Simulation summary

Calculations on Bi3Cu3ThLaBaSb (Cc) with r2SCAN+rVV10 yield a cell volume per atom of 25.5 Å³/atom.

Calculations on Mg2TeSe (P6_3/mmc) with r2SCAN+rVV10 yield a cell volume per atom of 23.1 Å³/atom.

As measured, TiPbO3 (P4mm) has a volume of 12.67 Å³/atom (158 K, diffraction). With r2SCAN+U, we obtain for macedonite (TiPbO3) a cell volume per atom of 13.2 Å³/atom.

Calculations on NiMgO3 (R-3) with DFT-r2SCAN yield a cell volume per atom of 9.3 Å³/atom.

With DFT-HSE06, we obtain for ZnSi7P2 (P-4m2) a cell volume per atom of 19.7 Å³/atom.

With DFT-HSE06, we obtain for SnCs2Te3 (C2/m) a cell volume per atom of 50.7 Å³/atom.

With DFT-r2SCAN, we obtain for GeAs2 (Pmc21) a cell volume per atom of 26.5 Å³/atom.

Calculations on GaCsP2 (P2_1/c) with DFT-r2SCAN yield a cell volume per atom of 27.8 Å³/atom.

With DFT-r2SCAN, we obtain for LiBe2BS4 (I-4) a cell volume per atom of 14.5 Å³/atom.

Calculations on Re4V2Nb8O7 (P4/mmm) with DFT-r2SCAN yield a cell volume per atom of 13.0 Å³/atom.

Calculations on Cu2Sr3BaO6 (Pmm2) with DFT-r2SCAN yield a cell volume per atom of 15.2 Å³/atom.

In the lab, MoBi2O6 (Pca21) shows a volume of 13.64 Å³/atom (diffraction). Calculations on koechlinite (MoBi2O6) with DFT-r2SCAN yield a cell volume per atom of 13.9 Å³/atom.